ScInN2 (R-3m) | PBEsol | direction-averaged hole mass mh (harmonic mean) 0.400 m₀ | Hill-averaged shear modulus GH 110.1 GPa | E_VRH 278.3 GPa | c11 386.8 GPa | c12 114.5 GPa
TaTiC (P3m1) | r²SCAN | D(E) averaged from about 0.2 eV below to about 0.2 eV above EF 0.892 states/eV per atom | Fermi velocity averaged over the Fermi surface 2.884 10⁵ m/s | direction-averaged ωp 4.411 eV | in-plane Drude plasma frequency 4.321 eV | c-axis Drude plasma frequency 4.587 eV | orientationally averaged ρλ figure of merit 8.354 10⁻¹⁶ Ω m²
Hf2CuAl (P4/mmm), on the lattice of Ti2CuAl | PBEsol | phonon-limited basal-plane resistivity at 300 K 13.23 micro-ohm cm | 300 K lattice-scattering resistivity along c 26.55 micro-ohm cm | e-ph coupling constant 0.310 | electronic MFP λe (T = 300 K) 9.378 nm
Ni2C (I4/mcm) | r2SCAN+rVV10 (remark: doubtful) | D(E) averaged from about 0.2 eV below to about 0.2 eV above EF 0.338 states/eV per atom
antifluorite Na2Se (Fm-3m) | PET-OMAD-S (machine-learned potential) | lattice thermal conductivity (κxx + κyy + κzz)/3 at 300 K 3.467 W/m-K | directionally averaged lattice thermal conductivity at 300 K without isotope scattering 3.497 W/m-K
ZnO (F-43m) | GW (G₀W₀@LDA) | theoretical direct gap Eg,dir 2.154 eV; vs expt.: band gap 3.27 eV (zinc blende)
Ti2CGe MAX phase (P6_3/mmc) | r²SCAN (remark: doubtful) | D(E) averaged from about 0.2 eV below to about 0.2 eV above EF 0.390 states/eV per atom
thallium gallium diselenide (I4/mcm) | vdW-DF2 | volume per atom 30 Å³/atom; vs expt.: volume 26.01 Å³/atom (diffraction)
Mg2SiO4 (Fd-3m) | revTPSS | volume per atom 9 Å³/atom; vs expt.: volume 9.36 Å³/atom (diffraction)
InGa3N4 (I-42m) | r²SCAN | volume per atom 12 Å³/atom
wurtzite zinc sulfide, started as wurtzite | Stillinger-Weber (force field) | volume per atom 20 Å³/atom; vs expt.: volume 19.81 Å³/atom (diffraction)
PdCuSn2 (P-3m1) | r²SCAN | ΔEf -0.2 eV/atom
rhombohedral sodium azide | PBEsol | direction-averaged hole mass mh (harmonic mean) 2.232 m₀ | c11 34.92 GPa | c12 12.72 GPa | c13 20.43 GPa | c33 95.08 GPa
cubic Laves phase HfW2 | WC | D(E) averaged from about 0.2 eV below to about 0.2 eV above EF 0.417 states/eV per atom
silver indium selenide (R-3m) | PET-OMAD-S (machine-learned potential) | volume per atom 22 Å³/atom; vs expt.: AgInSe2 (I-42d): volume 27.27 Å³/atom (diffraction)
SnSi3 (P3m1) | LAK | volume per atom 24 Å³/atom
PtAg3 (Pmmm) | PET-MAD-S 1.6 (machine-learned potential) | bulk modulus B 110 GPa
HfRuPtSi2 (I-4m2) | revPBE | theoretical bandgap energy 0.0 eV
wurtzite zinc selenide (P6_3mc), at 0.5 GPa | PBE | theoretical bandgap energy 1.2 eV; vs expt.: ZnSe (wurtzite, P63mc) at ambient pressure: band gap 2.8 eV (300 K, direct)
LaAlSi (P-6m2) | PBE | volume per atom 23 Å³/atom
B2 ruthenium aluminide (Pm-3m), -2% biaxial strain in the (001) plane | r²SCAN | volume per atom 13 Å³/atom; vs expt.: unstrained RuAl (Pm-3m): volume 13.39 Å³/atom (diffraction)
AlB2-type zirconium diboride | LDA (remark: doubtful: it includes the strain energy of another functional's geometry) | ΔEf -1.2 eV/atom; vs expt.: formation enthalpy -323.6 kJ/mol, or -1.118 eV/atom (AlB2 type)
Sc2SN (P4/mmm) | PET-OMAD-S (machine-learned potential) (remark: doubtful: the cell and its end members may not have kept one structure) | mixing energy relative to ScS and ScN in the Fm-3m structure 292.7 meV per atom
AlB2N2P (I-4m2), -3.6% uniaxial strain along [100] | PBEsol | lattice constant c 12.82 Å | crystal density 3.281 g/cm3 | average nearest-neighbor distance 1.743 Å | minimum distance from B to its nearest neighbors 1.665 Å | distance from boron to the furthest atom in its first coordination sphere 1.910 Å | avg. transverse strain εT 0.577 %
antifluorite sodium telluride, -1.6% biaxial strain in the (001) plane | GLLB-SC | direction-averaged hole mass mh (harmonic mean) 0.836 m₀
YN (Fm-3m), on the lattice of ScN | PBE (remark: doubtful) | D(E) averaged from about 0.2 eV below to about 0.2 eV above EF 0.041 states/eV per atom
delta-HAlO2 (Pmn2_1) | LDA | theoretical direct gap Eg,dir 6.409 eV
CaZn2As2 (P-3m1) | PBEsol (remark: without LO-TO splitting) | highest Γ-point phonon frequency 215 cm^-1
TaVN (P3m1) | PBEsol | D(E) averaged from about 0.2 eV below to about 0.2 eV above EF 0.459 states/eV per atom | Fermi velocity averaged over the Fermi surface 4.759 10⁵ m/s | Hill-averaged shear modulus GH 139.3 GPa | E_VRH 355.9 GPa | c11 487.2 GPa | c12 125.9 GPa
Mo2PtCu (P4mm) | PET-OMat-S (machine-learned potential) | volume per atom 15 Å³/atom
hexagonal hafnium diboride, at 10 GPa | PBEsol | bulk modulus B 303 GPa; vs expt.: HfB2 (P6/mmm): bulk modulus 282 GPa (powder, radial X-ray diffraction under pressure)
Li8Te3O (Pm-3m) | LDA | conduction-band effective mass 0.39 m₀